SmAcO2I2 (No. 51) was studied in r²SCAN (remark: 4f moments left out), where its net magnetization equals 0.00 Bohr magnetons per atom.

HfGe3O8 (No. 13) was studied in r²SCAN, where its net magnetization equals 0.00 Bohr magnetons per atom.

SrLaAlO4 (No. 12) was studied in r²SCAN, where its net magnetization equals 0.00 Bohr magnetons per atom.

Within r²SCAN, B20 MnSi (P213) is found to have a net magnetization of 1.01 Bohr magnetons per atom. Measurements on it find a saturation moment per atom of 0.2 μB (cubic B20, single crystal, SQUID magnetometry).

Within rev-vdW-DF2, PtGe2Te2I2Br2 (No. 164) is found to have a net magnetization of 0.00 Bohr magnetons per atom.

Within r2SCAN+rVV10, Cu12Cd6Sn5MoTe18Se5Br (No. 1) (remark: the magnetic order is undecided) is found to have a net magnetization of 0.06 Bohr magnetons per atom.

Within r²SCAN, Li59AuNb12O60 (P2/m) is found to have a net magnetization of 0.00 Bohr magnetons per atom.

K3Sr2NbO6 (No. 70) was studied in r²SCAN, where its net magnetization equals 0.00 Bohr magnetons per atom.

Within r2SCAN+rVV10, KLa3In2Te3 (No. 156) is found to have a net magnetization of 0.00 Bohr magnetons per atom.

Within r²SCAN, YCu6Au6 (No. 71) is found to have a net magnetization of 0.00 Bohr magnetons per atom.

SrCu2ThS4 (No. 12) was studied in r²SCAN, where its net magnetization equals 0.00 Bohr magnetons per atom.

Within r2SCAN+U, FeVSi2O6 (No. 14) is found to have a net magnetization of 0.00 Bohr magnetons per atom.

Within r²SCAN, Sc12Co6In (No. 204) is found to have a net magnetization of 0.05 Bohr magnetons per atom.

Pb3Gd2Zr3O12 (No. 229) was studied in r²SCAN (remark: the magnetic order is undecided), where its net magnetization equals 0.00 Bohr magnetons per atom.

Within r²SCAN, GdBS3 (No. 33) is found to have a net magnetization of 0.00 Bohr magnetons per atom.

MgHfWN4 (No. 91) was studied in r²SCAN, where its net magnetization equals 0.00 Bohr magnetons per atom.